## NaO8V7 (Fm-3m, no. 225)
r2SCAN results
heat of formation: -2.26 eV atom⁻¹

## LiCl (F-43m)
r2SCAN0 results
heat of formation: -2.11 eV atom⁻¹
lab value: LiCl (phase not stated): formation enthalpy = -97.6 kcal/mol, or -2.12 eV/atom (from solid metal and gaseous halogen)

## BaIn9Ir2 (P6/mmm, no. 191)
r2SCAN results
heat of formation: -0.40 eV atom⁻¹

## BiFe2LaO6 (Imm2, no. 44)
r2SCAN+U results
heat of formation: -2.17 eV atom⁻¹

## Sc2MnFeSi2 (Pmc21)
r2SCAN results
heat of formation: -0.64 eV atom⁻¹

## osmium(V) chloride (C2/m, no. 12)
r2SCAN results
heat of formation: -0.62 eV atom⁻¹

## BiHfRh (F-43m, no. 216)
r2SCAN+D4 results
heat of formation: -0.73 eV atom⁻¹

## Cs12Cu11O12 (C2)
r2SCAN results
heat of formation: -1.06 eV atom⁻¹

## AlCsF5K (Pmmm, no. 47)
r2SCAN results
heat of formation: -3.52 eV atom⁻¹

## α-tellurium(IV) oxide (P4_12_12, no. 92)
r2SCAN+rVV10 results
heat of formation: -1.12 eV atom⁻¹
lab value: formation enthalpy = -322.7 kJ/mol (298.15 K)

## iron sesquioxide (P1, no. 1)
r2SCAN+U results
heat of formation: -1.62 eV atom⁻¹
lab value: Fe2O3 (R-3c): formation enthalpy = -825 kJ/mol (dehydrated at 400 C)

## BiLiO2 (C2/c, no. 15)
r2SCAN+rVV10 results
heat of formation: -1.57 eV atom⁻¹